Computed values

compound & space group & system & theory & remark & result & experimental value \\
\hline
Ni$_4$Au & No. 12 & in the unit cell of Pt$_4$Au & WC & - & DOS within ~0.2 eV of E$_F$ 1.896 states/eV per atom; near-E$_F$ spin polarization -80.21 %; maximum local spin moment 0.766 μ_B & - \\
PtPdIn & C2/m & +3.6% shear strain between [010] and [001] & DFT-PBEsol & without LO-TO splitting & maximum zone-center phonon frequency (no LO-TO splitting) 194 cm-1 & - \\
HgSnF$_6$ & No. 148 & - & DFT-r2SCAN & - & calculated density 5.911 g/cm^3; mean NN distance 2.016 Å; mean distance between the tin site and the 6 closest atoms 1.976 Å & - \\
ordered AlP$_{0.25}$As$_{0.5}$Sb$_{0.25}$ & No. 160 & - & MS0 & - & enthalpy of formation -0.54 eV per atom & - \\
CsVCl$_6$ & No. 12 & - & DFT-HSE06 & - & computed electronic band gap 2.05 eV & - \\
CoNiZn$_2$ & No. 139 & - & DFT (LDA) & - & DOS within ~0.4 eV of E$_F$ 0.921 states/eV per atom & - \\
Fe$_3$Ni$_3$Zn$_2$C$_2$ & No. 69 & - & r²SCAN+rVV10 & - & magnetization M 0.70 μB per atom & - \\
ordered ZnS$_{0.5}$Se$_{0.5}$ & No. 122 & (110)-plane biaxial strain: +0.5% & r²SCAN+D4 & - & ΔE vs. the undeformed cell 0.452 meV per atom; average of the two in-plane principal stresses (tension taken as positive) 0.689 GPa & - \\
LaAlSb$_2$S$_6$ & No. 160 & - & HSE06+D3(BJ) & without LO-TO splitting & maximum zone-center phonon frequency (no LO-TO splitting) 360 cm-1 & - \\
YNb$_2$Ge$_2$ & No. 139 & in the unit cell of YV$_2$Ge$_2$ & DFT-r2SCAN & - & DOS within ~0.2 eV of E$_F$ 0.272 states/eV per atom; ħω_p (directional average) 4.565 eV; basal-plane Drude plasma energy ħω_p 5.101 eV; ρ × λ (directional average) 17.80 10⁻¹⁶ Ω m²; in-plane ρ$_0$ × λ (⊥ c) 15.05 10⁻¹⁶ Ω m²; bulk resistivity × MFP, c direction 28.06 10⁻¹⁶ Ω m² & - \\
TiZrSnS6 & Cm & - & DD-RSH-CAM & - & computed direct gap E$_g$,dir 1.759 eV & - \\
PtAuIn & No. 74 & - & DFT-PBEsol & - & calculated density 13.59 g/cm^3; mean NN distance 2.747 Å; lattice parameter a 5.657 Å; cell length b 7.170 Å; lattice parameter c 6.107 Å; mean distance between the platinum site and the 10 closest atoms 2.763 Å & - \\
Rb$_3$Sc$_2$AlSb$_3$H$_3$ & No. 146 & - & DFT-r2SCAN & doubtful & harmonic average of the effective mass of holes over crystal directions 3.381 m_0 & - \\
ordered Cs$_{1.5}$Rb$_{0.5}$PdTe$_2$ & No. 5 & pressure: 2 GPa & DFT-r2SCAN & - & maximum first-shell Pd–neighbour separation r$_{max}$ 2.660 Å; (V − V$_0$)/V$_0$ -7.324 % & - \\
cubic antiperovskite Mg$_3$NSb & - & - & DFT-r2SCAN & without LO-TO splitting & maximum zone-center phonon frequency (no LO-TO splitting) 461 cm-1 & - \\
YCuZnAl & No. 160 & - & MS2 & - & enthalpy of formation -0.35 eV per atom & - \\
Zr$_3$Te$_3$SSe$_2$ & No. 8 & - & DFT-r2SCAN & - & DOS within ~0.4 eV of E$_F$ 0.200 states/eV per atom & - \\
Bi2Te2O7 & C2/m & - & DFT (LDA) & doubtful: it relaxed to a cell whose proportions differ from the given one's by over 8% & atomic volume 15.2 Å³/atom & - \\
beta-magnesium silicide & - & (111)-plane biaxial strain: +2% & DFT-r2SCAN & - & atomic volume 21.8 Å³/atom & unstrained Mg2Si (Fm-3m): volume = 21.34 Å³/atom (diffraction) \\
cuprous chromite (CuCrO$_2$) & No. 63 & - & SOGGA & - & magnetization M 0.00 μB per atom & - \\
ScAu$_2$Sb & No. 139 & - & mBEEF & - & atomic volume 19.4 Å³/atom & - \\
Cs$_4$BeP$_2$ & No. 166 & - & DFT-r2SCAN & - & lowest ω$_{opt}$(Γ) (< 0 if imaginary) 37.26 cm-1; one-third of the trace of the high-frequency dielectric tensor 4.483; mean long-wavelength refractive index 2.117 & - \\
GaAl$_3$BAs$_5$ & No. 160 & (0001)-plane biaxial strain: -0.75% & DFT-r2SCAN & - & lowest ω$_{opt}$(Γ) (< 0 if imaginary) 51.80 cm-1 & - \\
K$_3$HCl$_2$ & No. 164 & - & DFT-PBEsol & - & atomic volume 27.9 Å³/atom & - \\
W$_3$Ir & No. 223 & in the unit cell of Cr$_3$Ir & DFT-r2SCAN & without LO-TO splitting & maximum zone-center phonon frequency (no LO-TO splitting) 403 cm-1 & - \\
La2ScAlO6 & P-6m2 & - & revPBE0+SOC & - & computed direct gap E$_g$,dir 3.711 eV & - \\
Sr$_2$CrNbO$_6$ & No. 12 & pressure: 4 GPa & DFT-PBEsol & not the ground state & atomic volume 11.7 Å³/atom & - \\
LuInNb$_2$O$_8$ & No. 8 & - & DFT-HSE06 & - & computed direct gap E$_g$,dir 5.559 eV & - \\
MgBeSi$_2$As$_4$ & No. 82 & - & TM & - & computed direct gap E$_g$,dir 1.191 eV & - \\
Ti$_2$HfMoC$_4$ & No. 10 & - & DFT-HSE06 & - & DOS within ~0.2 eV of E$_F$ 0.309 states/eV per atom & - \\
MoRu$_2$Ag & No. 123 & - & MACE-MPA-0 (machine-learned potential) & - & atomic volume 15.4 Å³/atom & - \\
strontium orthovanadate (Sr$_3$V$_2$O$_8$) & No. 166 & +3% biaxial strain in (10-10), no Poisson relaxation & DFT-r2SCAN & - & ΔE vs. the undeformed cell 16.73 meV per atom; average of the two in-plane principal stresses (tension taken as positive) 5.760 GPa & - \\